First-principles data

In experiments on unstrained GaSe (P63/mmc), the volume is 24.24 Å³/atom (diffraction). PBEsol+D3(BJ) gives β-GaSe (+2% (10-10) biaxial strain) a volume of 23.8 Å³/atom.